Calculated properties

r²SCAN gives ZnAg₂Sc (I-4m2) a mean Bader charge on scandium atoms of 1.55 e, a mean Bader charge on silver atoms of -0.62 e and a mean Bader charge on zinc atoms of -0.30 e.
r²SCAN gives ZnBaAsO (P-3m1) a mean atoms-in-molecules (AIM) basin volume for Ba of 25.7 Å3, a mean atoms-in-molecules (AIM) basin volume for Zn of 15.8 Å3, a mean atoms-in-molecules (AIM) basin volume for As of 29.1 Å3 and a mean atoms-in-molecules (AIM) basin volume for O of 16.6 Å3.
r²SCAN predicts that Cs3Pb2P7O21 (P-1) has an electron density-of-states effective mass of 4.6 m_0, a 300 K effective density of conduction-band states NC of 2.4e+20 cm⁻³, an energy separation to the next conduction band of 0.00 eV, a hole effective mass mp* of 18 m_0, a DOS effective mass m*_DOS (holes) of 8.6 m_0 and a Nv at 300 K of 6.3e+20 cm⁻³.
r²SCAN gives Na2SrCeO4 (P2/m) a me* along b of 10 m_0.
r2SCAN+U gives PuFeK₂O₆ (Fm-3m) a μ_0M_s of 0.53 T.
r²SCAN gives Ti2CuZn3 (Fmmm) a magnetization M of 0.30 Bohr magnetons per atom.
r²SCAN predicts that NpEuN₃ (Imma) has a CIE L* of 67, an a* coordinate in CIELAB color space of -2, a b* of 1 and a colour coordinate C* (CIELAB) of 2.
r²SCAN gives Fe4Rh5In (P4/mmm) a distance between the nearest iron and rhodium atoms of 2.55 Å and a distance between the nearest rhodium and indium atoms of 2.83 Å.
r2SCAN+rVV10 predicts that KNi2Te3 (P-3m1) has a mean Bader charge on potassium atoms of 0.79 e, a mean Bader charge on nickel atoms of 0.04 e and a mean Bader charge on tellurium atoms of -0.29 e.
r2SCAN+U+rVV10 gives TiICl₂ (P-1) a hole effective mass parallel to the layers of 4.6 m_0, a DOS effective mass m*_DOS (holes) of 4.6 m_0, a Nv at 300 K of 2.5e+20 cm⁻³, a spacing between the uppermost valence band and the next one of like spin of 0.00 eV and a ΔE to VB top of opposite spin of 0.67 eV.
r2SCAN+U predicts that SrMoF6 (P-1) has an atomic volume of 13.1 Å3/atom.
r²SCAN gives Zn₃Co (P6₃/mmc) an enthalpy of formation of -0.01 eV atom⁻¹.
r2SCAN+rVV10 gives P₄N₄Cl₈ (K form) a ratio of bulk modulus to shear modulus of 1.34, a compressional wave velocity of 3.24 km/s, a transverse speed of sound of 1.98 km/s, an average sound speed v_avg of 2.19 km/s, a ΘD of 237 K and a minimum lattice thermal conductivity κ_min of 0.53 W/(m K).
r²SCAN predicts that GaAg₂CaF₈ (P2/m) has a μ_0M_s of 0.067 T.
r²SCAN gives Ti₃Bi₂La₂O₁₂ (Fmm2) a Bi quadrupolar coupling magnitude of 461 MHz and a highest Bi NQR frequency of 76.6 MHz.
r²SCAN gives Cr₂NpGe₂ (Immm) an enthalpy of formation of -0.35 eV atom⁻¹.
r²SCAN gives Y3IrAg2 (Cmmm) an elastic constant C11 of 133 GPa, an elastic constant C12 of 64.0 GPa, an elastic constant C13 of 67.7 GPa, an elastic constant C22 of 138 GPa, an elastic constant C23 of 69.9 GPa and an elastic constant C33 of 114 GPa.
HSE06 gives InScTeO₆ (P-31c) a computed band-gap energy of 3.73 eV.
r²SCAN gives InFe₂Y₂ (Cmmm) an elastic constant C11 of 103 GPa, an elastic constant C12 of 58.8 GPa, an elastic constant C13 of 54.6 GPa, an elastic constant C22 of 115 GPa, an elastic constant C23 of 43.8 GPa and an elastic constant C33 of 92.8 GPa.
r²SCAN predicts that Al₂NiMg (Pnma) has a mean atoms-in-molecules (AIM) basin volume for Mg of 6.1 Å3, a mean atoms-in-molecules (AIM) basin volume for Ni of 30.5 Å3 and a mean atoms-in-molecules (AIM) basin volume for Al of 12.6 Å3.
When TbB2 (P6/mmm) is measured, the volume is 12.20 Å³/atom (diffraction). r²SCAN predicts that TbB₂ (P6/mmm) has an atomic volume of 12.3 Å3/atom.
r²SCAN gives IrY₄Ge₈ (Pmm2) an ε2^inter(3 eV) of 15 and an ε2^inter(5 eV) of 9.5.
r²SCAN predicts that Ag2TiSiO5 (P4/nmm) has an occupation n_2p per O atom of 5.0 and a centre of gravity of the occupied O 2p states with respect to the top of the valence band of -3.90 eV.
r²SCAN gives CaLaPd2 (Pmc21) a bulk modulus B0 of 64 GPa.
r2SCAN+rVV10 shifted to the HSE06 gap gives Fe(C3H6O)2(SCN)2 (P-1) a refractive index in the long-wavelength limit of 1.71, an optical dielectric constant of 2.94, a 589 nm refractive index of 1.75, a zero-frequency electronic birefringence Δn(0) of 0.364, a birefringence at a wavelength of 589 nm of 0.408 and an Abbe number of 25.
r²SCAN gives Pb₂Hg₄O₁₉N₆ (Fd-3m) an elastic constant C11 of 48.6 GPa, an elastic constant C12 of 36.7 GPa and an elastic constant C44 of 11.3 GPa.
r2SCAN+U gives Fe₂CuBa₂F₁₄ (C2/c) a μ_0M_s of 0.30 T.
r²SCAN predicts that Al₃Ni₃ZrSc₂ (Amm2) has a Sc 3d contribution to N(EF) in states per eV per Sc atom of 0.71, a Zr 4d contribution to N(EF) in states per eV per Zr atom of 0.78, a Ni 3d contribution to N(EF) in states per eV per Ni atom of 0.39 and an Al 3p contribution to N(EF) in states per eV per Al atom of 0.51.
r2SCAN+rVV10 gives InBa₃Se₄Cl (I4/mcm) a computed Eg^dir of 2.86 eV.
HSE06 predicts that C₃H₆N₄O₃ (C2/c) has a computed band-gap energy of 5.88 eV.
r²SCAN gives Mg14CuAl (P-6m2) a Cu 3d contribution to N(EF) in states per eV per Cu atom of 0.055 and an Al 3p contribution to N(EF) in states per eV per Al atom of 0.41.
r2SCAN+rVV10 shifted to the HSE06 gap gives TmDy₂Rb₃S₆ (C2/m) a refractive index at 589 nm normal to the ab plane of 2.17, a refractive index nb at 589 nm of 2.28 and an a-axis refractive index at 589 nm of 2.28.